GGA-PBEsol predicts that monoclinic SnVPt2Se8 (P2/m) has a density of states N(E) averaged over approximately EF ± 0.4 eV of 0.360 states/eV per atom, an electron spin polarization in an energy window around EF of 46.98 % and a maximum spin magnetic moment on a single atom of 1.767 Bohr magnetons.
HLE17 gives monoclinic Sn3SiS4Se4 (P2/m) (+0.75% biaxial strain in the (100) plane) (remark: doubtful) a directionally averaged hole effective mass (harmonic mean) of 0.668 m₀.
B1WC gives trigonal Ba3Mg2Cu2As4 (P-3m1) a theoretical band gap Eg of 1.0 eV.
CHGNet 0.3.0 (machine-learned potential) predicts that hexagonal V3Nb3Ge2Si (P-62m) (at 10 GPa) has a V/N of 15 Å³ per atom.
LDA predicts that monoclinic ordered GaSe0.75S0.25 (Cm) (Cm order with 44% unlike pairs) (remark: doubtful: it includes the strain energy of another functional's geometry) has a formation energy per atom of -0.6 eV/atom.
PET-OMat-S (machine-learned potential) gives cubic Mg4La4CdAg3In4 (P-43m) an aggregate compressional wave velocity VP of 3.381 km/s, a polycrystalline shear wave velocity of 1.623 km/s and an elastic Debye temperature θD of 184.5 K.
SevenNet-0 (machine-learned potential) gives triclinic BaPb (P-1) a compression modulus of 21 GPa.
HSE06 predicts that hexagonal zinc monoselenide (-1.5% uniaxial strain along [1-100]) has a V/N of 23 Å³ per atom. Experiment gives unstrained ZnSe (P63mc) a volume of 22.39 Å³/atom (diffraction).
ωB97X predicts that monoclinic C8H18N2Te4 (C2/m) has a theoretical band gap Eg of 5.4 eV.
PET-OMat-S (machine-learned potential) gives rhombohedral CuPbH6 (R-3m) a formation energy per atom of 0.4 eV/atom.
r²SCAN+D3(BJ)-ATM gives C6H3I2NSe3 (P-1) (-1.5% uniaxial strain along [010]) a theoretical direct gap Eg,dir of 0.503 eV.
LDA gives MgZn5S5Se (P3m1) a formation energy per atom of -0.9 eV/atom.
HSE06 predicts that MgZrIn (P4/nmm) has a V/N of 23 Å³ per atom.
GGA-PBEsol predicts that rhombohedral GaAl4P4As (R3m) has a conduction-band effective mass of 0.32 m₀.
GGA-PBEsol predicts that tetragonal Pb2SnTi3O9 (P4/mmm) (at 4 GPa) has a directionally averaged hole effective mass (harmonic mean) of 0.413 m₀.
PET-OMat-S (machine-learned potential) predicts that Ca6Zn2N (Fm-3m) has a polycrystalline shear modulus in the Voigt-Reuss-Hill approximation of 11.80 GPa, a VRH Young's modulus of 31.40 GPa, a C11 of 37.66 GPa, a C12 of 27.49 GPa, a C44 of 20.50 GPa and a Voigt-Reuss-Hill Poisson ratio ν_VRH of 0.331.
GGA-PBEsol predicts that cubic Cs2PdH6 (Fm-3m) (remark: without LO-TO splitting) has a highest optical phonon frequency at Γ of 1946 cm⁻¹.
r²SCAN predicts that trigonal PdGe4 (P3_121) has a polycrystalline shear modulus in the Voigt-Reuss-Hill approximation of 36.21 GPa, a VRH Young's modulus of 95.57 GPa, a C11 of 139.8 GPa, a C12 of 74.07 GPa, a C13 of 60.14 GPa and a C33 of 129.7 GPa.
GGA-PBEsol gives monoclinic Mo2Ir3Co3 (Pm) (+0.5% uniaxial strain along [100]) a magnetization M of 0.1 μ_B/atom.
LDA gives LaMg2Si2 (P-3m1) a density of states N(E) averaged over approximately EF ± 0.2 eV of 0.602 states/eV per atom.
r²SCAN gives monoclinic AuCu3Sn4 (C2/m) a formation energy per atom of 0.0 eV/atom.
optB86b-vdW gives rhombohedral InScZnO4 (R3m) (+2% biaxial strain in the (0001) plane) a conduction-band effective mass of 0.25 m₀.
r²SCAN gives trigonal ordered Sn0.5625Si0.4375 (P3m1) (+1.5% biaxial strain in the (0001) plane, other dimensions held) a ⟨dNN⟩ of 2.604 Å, a shortest bond length from Si to its first coordination sphere of 2.356 Å and a longest Si bond length in the first coordination shell of 2.649 Å.
r²SCAN gives monoclinic PdCo2Pt5Ni2 (P2/m) (+2% uniaxial strain along [100]) a density of states N(E) averaged over approximately EF ± 0.2 eV of 0.832 states/eV per atom, an electron spin polarization in an energy window around EF of -50.75 %, a maximum spin magnetic moment on a single atom of 2.230 Bohr magnetons, an E_strain of 4.296 meV per atom and a σ (uniaxial, tension positive) of 4.963 GPa.
GGA-PBEsol gives rhombohedral BaTl2Se2O8 (R-3m) (+5.4% shear strain between [0001] and [11-20]) a theoretical band gap Eg of 3.3 eV.
GGA-PBEsol predicts that tetragonal Na2TeO4 (sodium tellurate(VI)) (I4/mmm) has an elastic Debye temperature θD of 466.7 K.
r²SCAN predicts that Pt3Pd2In (Fddd) (at 7.5 GPa) has an a-axis lattice constant of 5.619 Å, a length of lattice vector b of 7.814 Å, a c lattice constant of 16.72 Å, a calculated density of 16.52 g/cm3, a ⟨dNN⟩ of 2.750 Å and a shortest bond length from In to its first coordination sphere of 2.763 Å.
PBEsol+DMFT predicts that MnTaSe3 (P21/m) (at 1 GPa) has a long-time d-shell moment in the paramagnet (maximum over sites) of 3.748 Bohr magnetons and a largest instantaneous d-shell magnetic moment of 3.889 Bohr magnetons.
PBEsol+DMFT gives C10H22MnN4O16P4 (P-1) (at 7.5 GPa) a long-time d-shell moment in the paramagnet (maximum over sites) of 4.837 Bohr magnetons and a largest instantaneous d-shell magnetic moment of 4.853 Bohr magnetons.
PBEsol+SOC gives tetragonal Co2NiIn3 (I4/mmm) (I4/mmm order with 56% unlike pairs) a magnetization M of 0.2 μ_B/atom.
r²SCAN gives tetragonal Fe4Ni3 (I4/mmm) (-1.2% uniaxial strain along [001]) a mean strain normal to the load axis of 0.439 %.
r²SCAN-L predicts that orthorhombic Co2Pt2Ni3 (Cmmm) (remark: doubtful: it includes the strain energy of another functional's geometry) has a formation energy per atom of 0.0 eV/atom.